Compound & Symmetry & System & Theory & Remark & Result & measured \\
\hline
Rb$_{4}$SeTe & R-3m, #166 & - & AM05 & - & relative permittivity ε$_{r}$ (electronic contribution, averaged over directions) 3.374; polarization-averaged long-wavelength refractive index 1.837; signed birefringence (n$_{ε}$ − n$_{ω}$) 0.001 & - \\
KNa$_{2}$BiO$_{4}$ & I-42m, #121 & - & DFT (PBEsol) & - & ΔH$_{f}$ -1.35 eV atom⁻¹ & - \\
Ba$_{3}$SrNb$_{2}$O$_{9}$ & P-3m1, #164 & under biaxial strain of -4.5% in the (10-10) plane, other dimensions fixed & SCAN0 & - & calculated electronic band gap 5.60 eV & - \\
HfSiGe$_{2}$O$_{8}$ & Cmmm, #65 & - & PET-MAD-S 1.6 (machine-learned potential) & - & B$_{0}$ 243 GPa & - \\
CuNiGe$_{3}$O$_{8}$ & Cm, #8 & biaxially strained by -2.25% in the (100) plane & PBEsol+U & - & magnetic moment per atom 0.23 μB/atom & - \\
Y$_{2}$AlSi$_{2}$ & Immm, #71 & biaxially strained by +0.5% in the (001) plane & DFT (r2SCAN) & - & cell volume per atom 20.5 Å3/atom & unstrained Y2AlSi2 (Immm): volume 20.17 Å³/atom (diffraction) \\
Ga$_{5}$PSb$_{4}$ & I-4, #82 & - & DFT (PBEsol) & without LO-TO splitting & highest optical phonon frequency at Γ 334 1/cm & - \\
HfTiO$_{4}$ & I4$_{1}$md, #109 & under uniaxial strain of +3.6% in the [001] direction, other dimensions fixed & HSE06+BSE & - & binding energy of the first direct exciton 0.561 eV; spectral position of the lowest-energy bright exciton 3.412 eV; index of refraction at 589 nm (excitons included) 2.416 & HfTiO4 (orthorhombic, Pbcn): refractive index 2.2 (film, at 550 nm, annealed, XPS Hf:Ti 0.38:0.62) \\
BaMgOPo & P6$_{3}$mc, #186 & biaxially strained by +3% in the (0001) plane & PBEsol+D3(BJ)-ATM+SOC & - & cell volume per atom 27.7 Å3/atom & - \\
CrCdAlF$_{6}$ & P312, #149 & - & hybrid DFT (HSE06) & - & ΔH$_{f}$ -2.38 eV atom⁻¹ & - \\
MgGaTlSe2Te2 & C2 & - & vdW-DF & - & cell volume per atom 34.3 Å3/atom & - \\
Pd3Zn & Pm-3m & +1.5% biaxial strain in the (001) plane, other dimensions held & DFT (PBEsol) & without LO-TO splitting & highest optical phonon frequency at Γ 215 1/cm & - \\
FrCs$_{4}$HBr$_{4}$ & I4/m, #87 & uniaxially strained by +3% along [100] & hybrid DFT (HSE06) & - & calculated lowest direct bandgap 4.048 eV; strain energy 2.018 meV per atom; uniaxial stress σ (positive in tension) 0.440 GPa & - \\
Ti$_{3}$Cu & P4/mmm, #123 & - & hybrid DFT (HSE06) & - & cell volume per atom 15.8 Å3/atom & volume 15.53 Å³/atom (diffraction) \\
BeZnSn$_{2}$As$_{4}$ & I-42m, #121 & - & DFT (r2SCAN) & - & hole effective mass m$_{h}$* harmonically averaged over directions 0.115 m0 & - \\
HfSi$_{2}$C$_{3}$ & P3m1, #156 & - & DFT (PBEsol) & - & lowest zone-center optical phonon frequency (negative if imaginary) -34.94 1/cm & - \\
GeS$_{2}$ & Fdd2, #43 & [001]–[010] shear strain: +1.5% & PET-OMAD-S (machine-learned potential) & - & strain energy 0.129 meV per atom; shearing stress 0.082 GPa & - \\
Sc$_{4}$PdAg$_{3}$ & P4/mmm, #123 & - & DFT (PBEsol) & - & cell volume per atom 18.9 Å3/atom & - \\
InAl$_{5}$P$_{6}$ & P3m1, #156 & - & DFT (r2SCAN) & - & lowest zone-center optical phonon frequency (negative if imaginary) 49.98 1/cm; mean phonon thermal conductivity κ$_{ph}$ at a temperature of 300 K 42.66 W m-1 K-1; κ$_{L}$ (⊥ c, 300 K) 56.23 W m-1 K-1; Tr(κ$_{L}$)/3 at 300 K with zero isotopic mass variance 42.71 W m-1 K-1 & - \\
KLa$_{2}$FeO$_{6}$ & R-3, #148 & - & DFT (r2SCAN) & - & lowest zone-center optical phonon frequency (negative if imaginary) 123.0 1/cm & - \\
Ge3Si5 & R3m & +1.6% uniaxial strain along [0001] & optPBE-vdW & - & strain energy 2.653 meV per atom; uniaxial stress σ (positive in tension) 2.483 GPa & - \\
VOsSb & F-43m & - & PBE0 & - & calculated electronic band gap 1.82 eV & - \\
CO$_{2}$ & Ibam, #72 & - & DFT (r2SCAN) & - & lowest zone-center optical phonon frequency (negative if imaginary) -190.4 1/cm; relative permittivity ε$_{r}$ (electronic contribution, averaged over directions) 3.158; polarization-averaged long-wavelength refractive index 1.777 & CO2 (solid, Pa-3): refractive index 1.41 (at 589 nm) \\
ScIn$_{2}$Al & P4/mmm, #123 & at the lattice parameters of YIn$_{2}$Al & hybrid DFT (HSE06) & - & lowest zone-center optical phonon frequency (negative if imaginary) 72.86 1/cm & - \\